At the r2SCAN+rVV10 level, TlScSe$_2$ in R$\bar{3}$m shows a formation energy of -1.46 eV per atom.
According to r2SCAN+rVV10, ordered Mg$_{0.4}$Cd$_{0.6}$Se in Cmc2$_1$ has a formation energy of -1.01 eV per atom.
At the HSEsol level, La2Sn2O7 in Fd-3m shows a formation energy of -2.73 eV per atom. Experimentally, it has a formation enthalpy of -2.912 eV/atom (drop solution calorimetry with the oxides' enthalpies).
According to HSE06, MgZnSi$_2$P$_4$ in I$\bar{4}$ has a formation energy of -0.43 eV per atom.
At the PBEsol level, Zr$_2$CAs in P6$_3$/mmc shows a formation energy of -1.06 eV per atom.
According to OFR2, alpha′-FeCo has a formation energy of -0.11 eV per atom.
According to r2SCAN+rVV10, Mg4CdTe5 in P3m1 has a formation energy of -0.93 eV per atom.
According to r2SCAN, CsInO2 in P63/mmc has a formation energy of -1.64 eV per atom.